BaCu₂HfS₄ [I222] (uniaxially strained by +2.4% along [100]) was studied in r2SCAN, where its cell volume per atom equals 24.2 Å3/atom.
rhombohedral Ca3SiO5 [R3m] (-3.6% biaxial strain in the (10-10) plane) was studied in r2SCAN (remark: without LO-TO splitting), where its highest optical phonon frequency at Γ equals 1022 cm^-1.
TaV [Pm-3m] (SL with (m, n) = (1, 1)) was studied in r2SCAN, where its λ_e-ph equals 1.258 and its electron mean free path at 300 K equals 2.121 nm. In the lab, Ta0.5V0.5 (alloy, Im-3m) shows an electron–phonon coupling constant of 0.558 (by McMillan's formula, McMillan formula).
Within LC-ωPBE, BaCuO₄ [P-1] is found to have a Voigt–Reuss–Hill shear modulus of 24.42 GPa, a Young's modulus (Voigt–Reuss–Hill average) of 65.03 GPa, a ν_H of 0.332, a polycrystalline longitudinal sound velocity of 4.322 km s⁻¹, a polycrystalline transverse sound velocity of 2.169 km s⁻¹ and a Debye temperature derived from elastic moduli of 299.6 K.
Within TASK, KNaLi2Se2 [P4mm] is found to have a median of the optical transition energies of 8.342 eV.
Within rVV10, YbIn₂Sb₂ [P-3m1] (remark: doubtful: it relaxed to a cell whose proportions differ from the given one's by over 8%) is found to have a formation energy of -0.27 eV/atom.
MoPt₂ [I4/mmm] (at the lattice parameters of TaPt₂) was studied in MACE-MPA-0 (machine-learned potential), where its lowest optical-branch frequency at the BZ center (negative for an imaginary mode) equals 83.83 cm^-1.
F [Cmce] (at p = 1 GPa) was studied in PBEsol+D3(BJ), where its cell volume per atom equals 12.4 Å3/atom.
ordered MoSi₀.₇₅Ge₀.₂₅ [C2/m] was studied in HSE06 (remark: doubtful: it includes the strain energy of another functional's geometry), where its formation energy equals -0.12 eV/atom.
Within PBEsol, Sc2CuAgSn2S6 [Cm] is found to have a calculated E_gap of 0.56 eV.
Within HSE12, In₂AlP₃ [C222₁] is found to have a calculated E_gap of 2.47 eV.
NiIn₆ [P4/mmm] was studied in HSE06 (remark: doubtful: it includes the strain energy of another functional's geometry), where its formation energy equals -0.03 eV/atom.